First-principles data

Rb2HfCl2I4 (space group C2/m) | DD-r2SCANH | calculated Eg^dir 4.490 eV
TiVS3Se (space group Cm) | HSE (remark: doubtful: it includes the strain energy of another functional's geometry) | formation enthalpy -1.19 eV atom⁻¹
Mo4S2Se5Te (space group P3m1), on the lattice of Ti4S2Se5Te | r²SCAN | DOS near EF (about ±0.4 eV) 0.639 states/eV per atom
TaZrV2N4 (space group Pmm2) | GGA-PBEsol | elastic Debye temperature θD 723.1 K
Sn7C (space group Pmm2), +1.5% uniaxial strain along [001] | MVS | DOS near EF (about ±0.2 eV) 0.086 states/eV per atom
zinc-blende MgSe, at 1 GPa | r²SCAN | volume per atom 25.7 A^3/atom
CoPt4Cd (space group P4/mmm) | r²SCAN | unit-cell parameter a 2.787 Å | lattice constant c 11.70 Å | ρ_calc 17.39 g/cm^3 | mean nearest-neighbor separation 2.707 Å | mean separation ⟨d⟩ between cadmium and its 12 closest neighbors 2.839 Å
HfZrTi2N4 (space group Cmmm) | PET-OMAD-S (machine-learned potential) | isotropic shear modulus μ (Hill approximation) 151.3 GPa | polycrystalline Young's modulus (Hill) 381.4 GPa | VRH Poisson's ratio 0.260 | isotropic aggregate VP 7.501 km s⁻¹ | shear sound speed (polycrystalline) 4.272 km s⁻¹ | elastic Debye temperature θD 644.6 K
BaCaZn2Si2 (space group P-3m1), on the lattice of BaCaZn2Ge2 | HSE (remark: without LO-TO splitting) | top zone-centre optical mode 273 1/cm
LaAuS2 (space group Pmma) | r²SCAN | formation enthalpy -1.54 eV atom⁻¹
In5Ga2Sb3As4 (space group R3m) | r²SCAN | unit-cell parameter a 4.372 Å | lattice constant c 75.15 Å | ρ_calc 5.519 g/cm^3 | mean nearest-neighbor separation 2.634 Å | distance from indium to the closest atom in its first coordination shell 2.635 Å | largest In–ligand distance in the first coordination shell 2.828 Å
chalcopyrite AgAlS2, +2% uniaxial strain along [001], other dimensions held | vdW-DF-C09 | calculated band-gap energy 1.98 eV; vs experiment: AgAlS2 (I-42d): band gap 3.19 eV (the energy of the direct band-edge exciton, at 300 K, by thermoreflectance spectroscopy, on a single crystal)
Mg4SSe2Te (space group Pmm2) | r²SCAN | electron effective mass 0.26 m_e
Ba4PbO5 (space group I4), +1% biaxial strain in the (001) plane | SCAN+rVV10 | strain energy 1.554 meV/atom | mean in-plane stress σ∥ (positive = tensile) 1.388 GPa
TaAu (space group Pmmn) | MACE-MPA-0 (machine-learned potential) (remark: doubtful: it relaxed to a cell whose proportions differ from the given one's by over 8%) | isotropic shear modulus μ (Hill approximation) 38.85 GPa | polycrystalline Young's modulus (Hill) 109.6 GPa | VRH Poisson's ratio 0.410 | isotropic aggregate VP 3.781 km s⁻¹ | shear sound speed (polycrystalline) 1.478 km s⁻¹ | elastic Debye temperature θD 191.6 K
SmYO2Br2 (space group Imma) | M05-2X | largest on-site spin moment 4.937 μB
RhCu5 (space group Cmmm), +1.8% shear strain between [100] and [001] | HSE12s | calculated band-gap energy 0.00 eV
Zr4CuAg (space group P4/mmm) | MACE-MPA-0 (machine-learned potential) | elastic stiffness c44 60.60 GPa | VRH Poisson's ratio 0.337 | isotropic aggregate VP 4.634 km s⁻¹ | shear sound speed (polycrystalline) 2.300 km s⁻¹ | elastic Debye temperature θD 280.6 K
Sn2InN (space group R-3m) | MACE-MPA-0 (machine-learned potential) | volume per atom 21.7 A^3/atom
CaIr2SiP (space group I4mm) | r²SCAN | volume per atom 16.2 A^3/atom
Co6ZnGaPb4 (space group P6/mmm) | GGA-PBEsol (remark: doubtful) | net magnetic moment μ 0.31 μB per atom
VPd7 (space group I4/mmm) | r²SCAN | volume per atom 14.6 A^3/atom
Na4AgI5 (space group Immm) | r²SCAN | calculated band-gap energy 2.94 eV
TaWGe2Si2 (space group Cmmm) | r²SCAN | volume per atom 14.7 A^3/atom